Calculated properties

| compound | space group | case | theory | result | measured |
|---|---|---|---|---|---|
| spinel trisilicon tetranitride | - | - | SOGGA | volume 8 Å³ per atom | Si3N4 (P63/m): volume 10.42 Å³/atom (diffraction) |
| K$_5$CuSb$_2$ | R$\bar{3}$m, #166 | substitutional zinc impurity at the copper site (ZnCu), sublattice concentration 1/4 | SevenNet-0 (machine-learned potential) | substitution energy -0.4 eV | - |
| LiZrAu$_4$ | F$\bar{4}$3m, #216 | - | PBEsol | volume 19 Å³ per atom | - |
| ordered BiSbS$_{0.5}$Te$_{2.5}$ | P$\bar{1}$, #2 | substitutional phosphorus impurity at the antimony site (PSb), sublattice concentration 1/6 | rVV10 | substitution energy 0.9 eV | - |
| ordered Hf$_{0.5}$Zr$_{0.5}$S$_{0.75}$Se$_{1.25}$ | P1, #1 | neutral sulfur vacancy (VS) (site 3 of 3), 24-atom cell, chemical potentials of the pure elements | SevenNet-l3i5+D3(BJ) (machine-learned potential) | formation energy 3.7 eV | - |
| Sr4Po3S | Pm-3m | - | PBEsol | hole mass (harmonic mean over directions) 0.266 m_e; shear modulus (Hill average) 21.37 GPa; Young's modulus (Hill average) 53.21 GPa; highest zone-centre vibration of the computed cell 137.5 cm⁻¹; Poisson's ratio (Hill average) 0.245; longitudinal speed of sound in a polycrystal 3.292 km/s | - |
| YSc$_2$Al$_6$ | P6/mmm, #191 | - | r²SCAN | formation energy -0.5 eV per atom | - |
| ordered In$_{0.75}$Ga$_{0.25}$Te$_{0.625}$Se$_{0.125}$S$_{0.25}$ | Cm, #8 | - | rev-vdW-DF2 | density 5.287 g/cm³; mean distance to the nearest neighbour 2.689 Å; lattice constant a 34.02 Å; lattice constant b 4.152 Å; lattice constant c 7.174 Å; β of the conventional cell 94.08 ° | - |
| Pd9AgSn2 | P4/mmm | neutral Sn vacancy, 24-atom cell, from the pure elements | PET-OMAD-S (machine-learned potential) | formation energy 3.8 eV | - |
| Sc$_2$IrCo | Fm$\bar{3}$m, #225 | (110) facet, 8.9 Å slab | HISS | computed band gap 0.0 eV | - |
| Ni$_3$Zn$_4$ | P6$_3$/m, #176 | neutral carbon in an interstitial position ($\mathrm{C_{i}}$), Ni-rich environment, 28 atoms per supercell | SevenNet-l3i5 (machine-learned potential) | formation energy 1.9 eV | - |
| Hf$_6$MnVN$_2$ | Amm2, #38 | - | PBEsol | volume 16 Å³ per atom | - |